Computed values

## Ca4Sb6O19 (I23)
HSE06 hybrid DFT results
calculated band-gap energy: 4.2 eV

## InCuTe2 (P212121)
r2SCAN+rVV10 results
calculated band-gap energy: 0.6 eV
observed: InCuTe2 (I-42d): band gap 1.06 eV

## ZrZn3 (Pm-3m)
r2SCAN meta-GGA results
calculated band-gap energy: 0.0 eV

## ZnTe2 (P-421m)
r2SCAN+rVV10 results
calculated band-gap energy: 0.9 eV